DFT results

We ran PBEsol on MnFe$_{3}$Co$_{2}$SnSi in P$\bar{4}$m2 and found that its volume is 11.7 Å³/atom.

We ran PET-OMat-S (machine-learned potential) on Sn$_{2}$Ge$_{8}$S$_{2}$TeSe$_{7}$ in Pm and found that its volume is 24.7 Å³/atom.

When Al$_{3}$InPSb$_{3}$ in Pm is calculated with r2SCAN, the volume is 28.4 Å³/atom.

When TiCu$_{3}$ in Pm$\bar{3}$m is calculated with PBEsol, the volume is 12.8 Å³/atom.

We ran PBEsol on InBi in P$\bar{6}$m2 and found that its volume is 28.3 Å³/atom. In experiments on InBi (P4/nmm), the volume is 29.88 Å³/atom (diffraction).

We ran PET-MAD-S 1.6 (machine-learned potential) on SnPtS$_{2}$Te$_{2}$ in Imm2 and found that its volume is 26.6 Å³/atom.

When ZrTiGe$_{4}$ in F222 is calculated with r2SCAN, the volume is 17.0 Å³/atom.

When TaAgPt3 in Cm is calculated with EAM (force field), the volume is 15.9 Å³/atom.

When Cd$_{4}$MgS$_{3}$TeSe in Cm is calculated with HSE06, the volume is 27.5 Å³/atom.

When SrAg$_{2}$Te$_{2}$ in C2/c is calculated with r²SCAN+D3(BJ)-ATM, the volume is 30.5 Å³/atom.

When V$_{8}$Au in I4/mmm is calculated with PBEsol, the volume is 13.4 Å³/atom.

We ran HSE06 on Ag$_{2}$CdSnTe$_{3}$Se in Cm and found that its volume is 32.5 Å³/atom.

When CdZnSnPbAs$_{4}$ in I$\bar{4}$ is calculated with r2SCAN, the volume is 27.6 Å³/atom.

We ran r2SCAN on AuCu$_{2}$I$_{2}$Br$_{2}$ in Cmm2 and found that its volume is 29.4 Å³/atom.

When Bi$_{3}$Sb$_{3}$Se$_{4}$S$_{2}$Te$_{3}$ in P1 is calculated with rev-vdW-DF2, the volume is 29.3 Å³/atom.

When LaSn2O6 in I-42m is calculated with LDA+U, the volume is 14.1 Å³/atom.

We ran PET-OMAD-S (machine-learned potential) on Sc$_{2}$CuSe in Cmcm and found that its volume is 18.5 Å³/atom.

We ran PET-MAD-S 1.6 (machine-learned potential) on BaAuZnIn in R3m and found that its volume is 27.7 Å³/atom.

We ran SevenNet-l3i5+D3(BJ) (machine-learned potential) on Sb$_{2}$SeTe$_{2}$ in C2/m and found that its volume is 29.7 Å³/atom. In the lab, Sb2SeTe2 (R-3m) shows a volume of 30.32 Å³/atom (302 K, diffraction).

We ran HSE06 on Y$_{4}$SnSbSeS in P2/m and found that its volume is 26.2 Å³/atom.

We ran r²SCAN+SOC on SrPd2InSi in P4/nmm and found that its volume is 20.6 Å³/atom.

When Hägg carbide (Fe$_{5}$C$_{2}$) is calculated with MACE-MPA-0 (machine-learned potential), the volume is 9.2 Å³/atom.

When Mg$_{4}$Au$_{2}$Sn in R$\bar{3}$m is calculated with r2SCAN, the volume is 20.9 Å³/atom.

We ran r²SCAN+rVV10 on NbFeGe in Pnma and found that its volume is 14.0 Å³/atom.